Crystal  Symmetry  Case  Functional  Remark  Result  observed
ScCrCl6  P-31c  temperature: 300, mass of: Cl, mass: 79.9  Boltzmann equation in r²SCAN+U+rVV10, with Cl's mass set to 79.9  -  r2SCAN+U BTE mode-averaged phonon linewidth normalized by frequency at 300 K with mass substitution on one element 1.70 %; κC/(κP + κC) at T = 300 K (phonon BTE, r2SCAN+U, mass substitution on one element) 6.00 %; four-phonon scattering fraction for heat-carrying phonons at 300 K (BTE, r2SCAN+U, one element's mass changed) 11.0 %; phonon mean free path at 50% cumulative lattice thermal conductivity at 300 K (BTE, r2SCAN+U, one element's mass changed) 21.6 nm  -
Ni5Pt3  P4/mmm  -  phonons alone in PBEsol, with the spins held in order, at 300 K  -  phonon-limited electron mean free path at 300 K 29.2 nm; electron-phonon resistivity ρe-ph at T = 300 K 4.29 micro-ohm cm  -
Mg3V2O8  Cmce  -  r²SCAN's bands fitted to HSE06's (with spin-orbit coupling)  -  HSE06+SOC band gap of the bands used 5.10 eV  -
Au4Si  I-42m  -  r2SCAN  -  middle principal plasma frequency normalised by the highest 0.80; solar absorptance of a flat surface 37 %; visible light transmittance of a film 10 nm thick 20 %; negative of the ratio of the real to the imaginary part of the permittivity at 633 nm 0.34; reflectance at 633 nm 64 %; polarised reflectance contrast ΔR at 633 nm 13 points  -
CaWO4  I41/a  -  HSE06  -  calculated minimum direct band gap 5.66 eV  -
ordered Mg0.8Cd0.2Te  R3m  -  r2SCAN  -  shear modulus 14 GPa; modulus of elasticity 37 GPa  -
LiHf3N4  I4/mmm  -  r2SCAN  -  current spin polarisation (positive for majority spin) 0.00 %; lowest intraband plasma frequency over all polarization directions 4.13 eV; highest Drude plasma frequency along any direction 5.40 eV; bulk resistivity times mean free path, ρ0λ 18.0 10⁻¹⁶ Ω m²; (ρλ)_min (best transport axis) 16.1 10⁻¹⁶ Ω m²; ρλ along the worst axis 23.4 10⁻¹⁶ Ω m²  -
Ba4Ta2O9  P321  -  HSE06  -  heat of formation -3.1 eV atom⁻¹  -
Zr2Mn3Ir  P6_3/mmc  -  r2SCAN  -  shear modulus 77 GPa; modulus of elasticity 190 GPa  -
double perovskite Ba2MnWO6  Fm-3m  -  Meep, on r²SCAN+U with the gap of HSE06  -  extinction ratio of the wire-grid polariser at a wavelength of 248 nm 12.6 dB; WGP transmittance at 248 nm 62 %  -
stannite Cu2ZnSiTe4  I-42m  -  Boltzmann equation in r²SCAN  -  relative coherence contribution to the lattice thermal conductivity at 300 K (BTE, r2SCAN) 1.37 %; lattice thermal conductivity anisotropy ratio κ_max/κ_min at 300 K (BTE, r2SCAN) 1.26; lattice contribution to the thermal conductivity along the least conducting axis at 300 K, calculated by solving the BTE with the r²SCAN functional 7.31 W m⁻¹ K⁻¹; r2SCAN BTE mode-averaged phonon linewidth normalized by frequency at 300 K 1.03 %; average lattice thermal conductivity at 300 K from the Boltzmann transport equation with r2SCAN 8.58 W m⁻¹ K⁻¹; mean phonon thermal conductivity κph at 300 K and 20 nm grain size calculated with the r2SCAN functional 1.99 W m⁻¹ K⁻¹  -
tetradymite-type Sb2Te2Se  -  -  HSE06  -  mean intralayer hole effective mass with the HSE06 hybrid functional 0.07 mₑ  -
Bi3MgO6(21-34)  R-3  -  r2SCAN  perhaps lowered by a distortion  surface energy per unit area 0.3 J/m^2  -
ZnTaO3  P-1  -  r²SCAN+rVV10  -  theoretical density 7.20 g/cc; energy relative to the most stable decomposition products 143 meV/atom; cohesion energy 6.13 eV atom⁻¹  -
Te2O5(001)  P2_1  -  r2SCAN  -  surface energy per unit area 0.5 J/m^2  -
Mg3HfIr4  P4/mmm  -  r2SCAN  -  shear modulus 91 GPa; modulus of elasticity 234 GPa  -
α-Fe(411)  -  -  r2SCAN  -  surface energy per unit area 2.6 J/m^2  Fe (δ, Im-3m): mean surface energy 1.91 J/m² (at melting point, in argon, zero creep)
Sc4Hf3O12  P-1  -  HSE06  -  calculated Eg 6.0 eV  -
La4P2Cl3  P-3m1  -  vdW-DF-cx  -  net magnetization 0.0 μB/atom  -
Na2Mn3O7(1-10)  P-1  -  r2SCAN  -  surface energy per unit area 0.6 J/m^2  -
Mn3Fe4V6O24  P-1  -  r²SCAN+U  -  net magnetization 0.0 μB/atom  -
ordered MgTe0.25Se0.75  R3m  -  HSE06  -  calculated minimum direct band gap 2.46 eV  -
AgHgTeCl  Pbam  -  AMSET without the carriers' screening of phonons (r²SCAN's bands fitted to HSE06's, with spin-orbit coupling)  -  μp at 600 K from AMSET 8 cm²/Vs; Seebeck coefficient calculated with AMSET at 600 K and a hole concentration of 10¹⁹ cm⁻³ 349 μV/K; second-best-axis μp at 600 K computed with AMSET 5 cm²/Vs; 1/τ_POP (holes, pure crystal, 600 K) 342.4 per ps; ratio of POP to total scattering rate for holes in the pristine crystal at T = 600 K 89 %; AMSET electrical conductivity at 600 K for a hole concentration of 10¹⁹ cm⁻³ 12 S/cm  -
La3Ta2N6  I4/mmm  -  Eliashberg theory (on r²SCAN's linear response, with PBEsol's spin-orbit correction)  -  γ (r2SCAN, with SOC correction if any) 4.40 mJ/(mol K²); superconducting transition temperature from anisotropic Eliashberg theory in r2SCAN, including any correction for spin-orbit coupling 0.6 K; EPC constant λ 0.41; superconducting transition temperature from isotropic Eliashberg theory 0.5 K; r2SCAN London penetration depth λL in the clean limit, including any SOC correction 86 nm; ξ_clean (r²SCAN, incl. spin-orbit coupling correction, if any) 1199 nm  -
hemimorphite (Zn4Si2O7(OH)2·H2O)  -  -  r2SCAN  -  V/N 12 A^3/atom  volume 11.53 Å³/atom (diffraction)
alpha-MnMoO4  C2/m  -  r²SCAN+U, with HSE06's ε∞  -  low-frequency dielectric constant 8  static permittivity 9.32 (polycrystal, 97% dense, microwave dielectric measurement)
La3P2S  Immm  -  r2SCAN  -  minimum over directions of the phonon-limited resistivity ρ at 300 K (r2SCAN, with SOC correction if any) 19.15 micro-ohm cm  -
LaBi3Ni4O12  P1  -  r²SCAN+U  -  calculated minimum direct band gap 1.01 eV; calculated fundamental gap including spin–orbit effects 0.94 eV  -
Ca3Nb2O8  C2/m  -  HSE06  -  calculated minimum direct band gap 5.81 eV  -
SrZnSn  P63/mmc  -  r2SCAN  -  visible light transmittance of a film 10 nm thick 24 %; negative of the ratio of the real to the imaginary part of the permittivity at 800 nm 0.00; reflectance at 800 nm 52 %; polarised reflectance contrast ΔR at 800 nm 5 points  -
InSn4Bi  C2/m  (112) surface  r2SCAN  perhaps lowered by a distortion  surface energy per unit area 0.2 J/m^2  -
Zr4AlN2  P6_3/mmc  -  PBEsol  -  theoretical density 6.20 g/cc; energy relative to the most stable decomposition products 67 meV/atom; density of states at the Fermi level 0.62 per eV per atom  -